DFT results

TiNbCo4 (F-43m) by vdW-DF2 → average volume per atom 13.1 A^3/atom
LaPtGe2 (Cmcm), +1.2% uniaxial strain along [010] by SevenNet-l3i5 (machine-learned potential) → average volume per atom 21.6 A^3/atom
tetragonal Fe5CoRh2 (I4/mmm), (001) plane strained biaxially by -0.75% by r2SCAN → average volume per atom 12.5 A^3/atom
KBaSrO6At (F-43m) by HSE06 → average volume per atom 16.7 A^3/atom
Au2HgSiS3Se (Cm) by PBEsol → average volume per atom 22.2 A^3/atom
tetragonal ordered InSb0.5As0.5 (P-4m2), uniaxial strain ∥ [110]: +0.5% by r2SCAN → average volume per atom 31.9 A^3/atom
Sn2Te2Se (Cmc21), -1.5% uniaxial strain along [100] by PET-MAD-S 1.6 (machine-learned potential) → average volume per atom 30.6 A^3/atom
trigonal ordered In0.625Ga0.375Se (P3m1), uniaxial strain ∥ [11-20]: +2% by MACE-MPA-0+D3(BJ) (machine-learned potential) → average volume per atom 28.5 A^3/atom
monoclinic Y2FeCoGe4 (C2), (001) plane strained biaxially by +0.75% by PET-OMAD-S (machine-learned potential) → average volume per atom 17.3 A^3/atom
scrutinyite-type SnO2, uniaxial strain ∥ [001]: +1.2% by SevenNet-l3i5 (machine-learned potential) → average volume per atom 12.4 A^3/atom; vs measured: unstrained SnO2 (P42/mnm): volume = 11.97 Å³/atom (diffraction)
orthorhombic Mg3ZnSeS2Te (Pmm2), 57% unlike-species pairs, Pmm2 ordering by r2SCAN → average volume per atom 25.0 A^3/atom
tetragonal Mn3Co4Ga (I4/mmm) by MACE-MPA-0 (machine-learned potential) → average volume per atom 12.0 A^3/atom